Simulation summary

L12 Ag3Au by revPBE+D3(BJ) => density of states within about 0.2 eV of the Fermi level 0.304 states/eV per atom
low cristobalite (silica) by DFT (LDA) => volume 12.6 Å³ per atom [experimental value: volume 14.40 Å³/atom (338 K, diffraction)]
Co3FeB4 [Pm, No. 6] by DFT-PBE => lattice constant a 3.941 Å, lattice constant b 3.034 Å, lattice constant c 5.212 Å, density 7.350 g/cm³, mean distance to the nearest neighbour 1.961 Å, β of the conventional cell 90.32 °
BeCdSi2P4 [I-4] by DFT-PBE => elastic Debye temperature 491.6 K
wurtzite indium arsenide [P63mc, No. 186] by r²SCAN+D3(BJ) => volume 27.9 Å³ per atom [experimental value: InAs (F-43m): volume 27.79 Å³/atom (diffraction)]
VCuKN2 [P-4m2, No. 115] by LAK => volume 15.9 Å³ per atom
GeSn2S3Se3 [Cm, No. 8] by optB88-vdW (remark: doubtful) => hole mass (harmonic mean over directions) 0.725 m_e
Hf4CN2 [Cmme, No. 67], +1.6% biaxial strain in the (001) plane by DFT-PBEsol (remark: doubtful) => energy relative to the unstrained cell 8.058 meV/atom
Li2SbOF5 [P31, No. 144], +0.8% biaxial strain in the (0001) plane by DFT-PBE => lattice constant a 5.133 Å, lattice constant c 13.82 Å, density 3.897 g/cm³, mean distance to the nearest neighbour 1.936 Å, shortest distance from O to its first shell of neighbours 1.855 Å, longest distance from O to its first shell of neighbours 1.909 Å
Si5GeN8 [Pm, No. 6] by PET-OMat-S (machine-learned potential) => energy of formation -0.97 eV per atom
CuPt-type GaInP2 by optB86b-vdW => volume 23.2 Å³ per atom
Ba2RuSnO6 [Fm-3m] by WC => density of states within about 0.2 eV of the Fermi level 0.451 states/eV per atom, spin polarisation near the Fermi level -90.32 %, largest spin moment on one atom 1.403 μB
wurtzite magnesium oxide, +3.6% shear strain between [1-100] and [0001] by r²SCAN+D4 => mean electron mass 0.37 electron masses
ThAl2 [P6/mmm], +1.2% uniaxial strain along [0001] by DFT-r2SCAN (remark: without LO-TO splitting) => top optical phonon 401 cm⁻¹
TaAg [Cmmm] by DFT-PBE => lowest optical phonon at the zone centre (negative if imaginary) -32.20 cm⁻¹
HfV3Si4 [Pmm2] by DFT-PBE => density of states within about 0.2 eV of the Fermi level 0.615 states/eV per atom